Calculated properties

According to MACE-MPA-0 (machine-learned potential), Zr$_{2}$Pd$_{7}$ [C2/m] has a bulk modulus of 160 GPa.
According to PBEsol, CdZn2Bi2 [P-3m1] has an elastic constant C33 of 77.32 GPa, an elastic constant C44 of 11.68 GPa, a Poisson's ratio (Hill average) of 0.390, a longitudinal speed of sound in a polycrystal of 2.723 km/s, a transverse speed of sound in a polycrystal of 1.158 km/s and an elastic Debye temperature of 132.7 K.
At the r²SCAN level, NbPtCu$_{4}$ [F-43m] ((001) plane strained biaxially by +3.6%) (remark: doubtful) shows an energy relative to the unstrained cell of 31.50 meV/atom.
At the rev-vdW-DF2 level, cyclooctasulfur monoxide (S$_{8}$O) [Pca2$_{1}$] (under an applied pressure of 8 GPa) shows a volume of 17 Å³ per atom. In experiments on S8O (Pca21) at ambient pressure, the volume is 23.66 Å³/atom (diffraction).
According to mBJ, CaMg$_{5}$As$_{4}$ [P-3m1] (under biaxial strain of +2% in the (0001) plane, other dimensions fixed) has a hole mass (harmonic mean over directions) of 0.300 m_e.
According to r²SCAN, Cd$_{2}$SnSe$_{3}$S [Cc] has a formation energy of -0.5 eV per atom.
According to r²SCAN, InGaSTe [Ima2] (under an applied pressure of 4.5 GPa) has a change in volume of -13.96 %.
At the r²SCAN level, Hf$_{6}$InGaN [P3m1] shows a bulk modulus of 131 GPa.
At the r²SCAN level, Sc3Y2Ga2N7 [R3m] (+2.4% biaxial strain in the (0001) plane, other dimensions held) shows an electron effective mass of 0.43 electron masses.
At the r²SCAN level, PbRh$_{2}$S$_{6}$ [P-31m] shows a volume of 19 Å³ per atom.
At the DSH level, CsGdS2 [P63/mmc] shows a calculated band gap of 3.5 eV.
At the r2SCAN+D3(BJ) level, carbon dioxide (CO$_{2}$) [P4$_{2}$/mnm] (under an applied pressure of 2 GPa) (remark: doubtful: two programs disagree under rVV10) shows a hole mass (harmonic mean over directions) of 2.389 m_e.
At the PBEsol level, In$_{3}$Te$_{4}$ [C2/m] shows a mean distance from the In site to its first shell of neighbours of 2.976 Å.
According to HSE06+D3, La$_{2}$Te$_{2}$S [R-3m] ((0001) plane strained biaxially by +1.5%) has a lattice constant a of 4.537 Å, a lattice constant c of 30.58 Å, a density of 5.164 g/cm³, a mean distance to the nearest neighbour of 3.100 Å, a shortest distance from La to its first shell of neighbours of 3.089 Å and a longest distance from La to its first shell of neighbours of 3.143 Å.
According to r²SCAN, LiTaO2 [P63/mmc] has an electron effective mass of 1.63 electron masses.
At the PBEsol level, InAg2Pr [Fm-3m] (remark: not the ground state) shows an elastic Debye temperature of 195.5 K.
According to WC, CsScSSe [R3m] has a calculated smallest direct gap of 2.098 eV.
At the r²SCAN level, kyanite (Al2SiO5) [P-1] (-1.2% biaxial strain in the (100) plane) shows a longest distance from Al to its first shell of neighbours of 1.985 Å and a strain normal to the (100) plane of 0.634 %.
According to PBEsol, BiAuF6 [Fm-3m] has a volume of 20 Å³ per atom.
According to HSE06, UCo$_{5}$Si$_{3}$ [P4/mmm] has a magnetic moment of 0.8 μB per atom.
According to GFN1-xTB (tight binding), titania (TiO$_{2}$) [P6$_{2}$22] (initialized in the P3221 phase) has a volume of 17 Å³ per atom. Experimentally, TiO2 (P42/mnm) has a volume of 10.40 Å³/atom (diffraction).
According to LAK, GaAl$_{7}$P$_{2}$As$_{6}$ [Pm] has a hole mass (harmonic mean over directions) of 0.303 m_e.
According to r2SCAN+D3(BJ), CBr$_{2}$Se$_{4}$ [Pna2$_{1}$] (-0.75% [010] uniaxial strain) (remark: doubtful: it relaxed to a cell whose proportions differ from the given one's by over 8%) has an electron effective mass of 0.52 electron masses.
According to HSE06, BaCa3O4 [Pm-3m] has a formation energy of -2.8 eV per atom.
At the HSE06 level, CrPt$_{4}$NiP [P4/mmm] (remark: doubtful: it includes the strain energy of another functional's geometry) shows a formation energy of -0.5 eV per atom.
At the HSE06 level, orthorhombic molybdic oxide (under biaxial strain of +1.6% in the (100) plane, other dimensions fixed) shows a calculated band gap of 3.4 eV. When unstrained MoO3 (orthorhombic layered, Pnma) is measured, the band gap is 3.0 eV.
According to r²SCAN, WRu$_{2}$Ni$_{3}$Al$_{4}$ [P4mm] (+3% [110] uniaxial strain) has a density of states within about 0.2 eV of the Fermi level of 0.606 states/eV per atom and a uniaxial stress, positive in tension of 7.374 GPa.
According to r²SCAN, IrAlCoCu [P3m1] has a volume of 13 Å³ per atom.
At the MS0 level, LaScOS2 [P4/nmm] shows a volume of 21 Å³ per atom.
At the PBEsol level, Cu2CoHfSe4 [I-42m] shows a volume of 22 Å³ per atom.
According to OFR2, VZnGa [P6$_{3}$/mmc] has a density of states within about 0.2 eV of the Fermi level of 0.624 states/eV per atom, a spin polarisation near the Fermi level of 31.15 % and a largest spin moment on one atom of 1.170 μB.
According to BEEF-vdW, Sc$_{8}$Ru$_{2}$ZnHg [I4/mmm] (remark: doubtful: it includes the strain energy of another functional's geometry) has a formation energy of -0.3 eV per atom.